At the PET-MAD-S 1.6+D3(BJ) (machine-learned potential) level, berndtite (stannic sulfide) [#164] (pressurized to 4.5 GPa) shows a volume of 21 Å³ per atom.

At the PET-OMAD-S (machine-learned potential) level, tetragonal trilead tetraoxide (-2% strain applied along the [100] axis) shows a volume of 19 Å³ per atom. Experiment gives unstrained Pb3O4 (P42/mbc) a volume of 18.20 Å³/atom (293 K, diffraction).